Computed values

compound	symmetry	case	measured	method	remark	result
LiRb2AsF6	Fm-3m, cubic	-3.6% [001] uniaxial strain, lateral dimensions fixed	-	HSE06+BSE	-	electron–hole binding energy of the lowest direct excitonic state 1.537 eV; spectral position of the lowest-energy bright exciton 4.788 eV; refractive index n at 589 nm with electron-hole interaction 1.693
VO$_2$	Pa$\bar{3}$, No. 205	-	V2O4 (P21/c): formation enthalpy -342 kcal/mol (298 K)	DFT (r2SCAN)	-	enthalpy of formation -2.45 eV atom⁻¹
GaCd$_2$LiTe$_4$	I$\bar{4}$2m, No. 121	-	-	DFT (PBEsol)	-	single-crystal elastic constant C33 45.41 GPa; single-crystal elastic constant C44 19.27 GPa; ν$_H$ 0.328; longitudinal acoustic velocity (polycrystalline average) 3.140 km/s; transverse acoustic velocity v$_T$ in polycrystalline form 1.589 km/s; Debye temperature from elastic wave velocities 167.3 K
NbGdO$_4$	I4$_1$/a, No. 88	-1.2% biaxial strain in the (001) plane	-	CHGNet 0.3.0 (machine-learned potential)	-	atomic volume 13.0 Å³ per atom
C4Cl6	C2/m	-	-	rVV10	doubtful	electron effective mass m* 1.50 m0
TaCs2OI5	I4mm, tetragonal	-	-	WC	doubtful: it includes the strain energy of another functional's geometry	enthalpy of formation -1.44 eV atom⁻¹
AlGa$_4$B$_3$As$_8$	Pmm2, No. 25	-	-	PET-OMat-S (machine-learned potential)	-	enthalpy of formation -0.07 eV atom⁻¹
MgBAsO$_5$	P3$_1$21, No. 152	-	-	MACE-MPA-0 (machine-learned potential)	-	atomic volume 10.7 Å³ per atom
FeSc$_3$N	Pm$\bar{3}$m, No. 221	-	-	PET-OMat-S (machine-learned potential)	-	frequency of the lowest Γ-point optical mode (negative values denote imaginary frequencies) -55.85 cm-1
ScInAl2N4	C2/m	-	-	HSE06+BSE	-	refractive index n at 589 nm with electron-hole interaction 2.677
L12 Cu$_3$Ag	-	-	-	OFR2	-	density of states within about 0.2 eV of the Fermi energy 0.307 states/eV per atom
MoTa$_2$O$_8$	Cmm2, No. 35	-	-	DFT (r2SCAN)	-	atomic volume 13.9 Å³ per atom
Sn$_2$MoNb$_5$	P$\bar{4}$m2, No. 115	-2% biaxial strain in the (001) plane	-	DFT (r2SCAN)	-	density of states within about 0.2 eV of the Fermi energy 0.856 states/eV per atom; E(ε) − E(0) 16.80 meV/atom; mean in-plane stress (negative in compression) -7.656 GPa
AlFeU	P$\bar{6}$2m, No. 189	-	-	DFT (LDA)	-	density of states within about 0.2 eV of the Fermi energy 1.827 states/eV per atom; maximum local spin moment 0.000 μB
AgCd2AlTe4	I-42m	-	-	DFT (LDA)	-	directional harmonic mean hole mass ⟨1/m$_h$*⟩⁻¹ 0.196 m0
AlFe$_2$Ti	P4/mmm, No. 123	-	-	DFT (r2SCAN)	without LO-TO splitting	highest-frequency Γ mode without LO–TO splitting 329 cm-1
MoSrO$_4$	I4$_1$/amd, No. 141	-	MoSrO4 (I41/a): volume 14.59 Å³/atom (diffraction)	r2SCAN-L	-	atomic volume 16.8 Å³ per atom
CdZrN2	I41/amd	on the lattice of MgZrN2	-	hybrid DFT (HSE06)	-	theoretical lowest direct bandgap 2.834 eV; directional harmonic mean hole mass ⟨1/m$_h$*⟩⁻¹ 0.458 m0
Bi$_2$NiMn$_6$	P$\bar{6}$2m, No. 189	-2% biaxial strain in the (10-10) plane	-	hybrid DFT (HSE06)	-	atomic volume 19.7 Å³ per atom
Y$_2$SrSe$_4$	P2/m, No. 10	-	-	SCAN	-	atomic volume 30.3 Å³ per atom
NiZrSi	Pnma, No. 62	-	-	SOGGA	-	enthalpy of formation -1.03 eV atom⁻¹
TlSe-type InGaSe2	I4/mcm	at 1 GPa	-	DFT (r2SCAN)	-	volume strain ε$_V$ -3.141 %
Cu$_2$ScO$_4$	I4$_1$/a, No. 88	-	-	HISS	-	magnetic moment per atom 0.14 μB/atom
Au$_4$In$_2$SbP	I4/mmm, No. 139	-	-	DFT (PBEsol)	-	crystal density 11.57 g cm⁻³; average distance from each atom to its closest neighbor 2.680 Å; lattice parameter along the a axis 5.505 Å; unit cell dimension c 11.09 Å; ⟨d$_{NN}$⟩ (P site, 6-fold coordination) 2.686 Å